formula & symmetry & case & functional & remark & result & measured \\
\hline
Ga$_3$AlP$_2$As$_2$ & #25 & at a pressure of 1 GPa & AM05 & - & computed energy gap 1.2 eV & - \\
Pb$_2$SnZnSe$_4$ & #6 & - & optB88-vdW & - & V/N 31 Å³/atom & - \\
Sc$_2$N & #186 & +1.2% biaxial strain parallel to (11-20) & HSE06 & without LO-TO splitting & highest-frequency Γ mode without LO–TO splitting 461 cm^-1 & - \\
cinnabar-type CdTe & #152 & - & BLYP & - & V/N 34 Å³/atom & CdTe (F-43m): volume 34.01 Å³/atom (diffraction) \\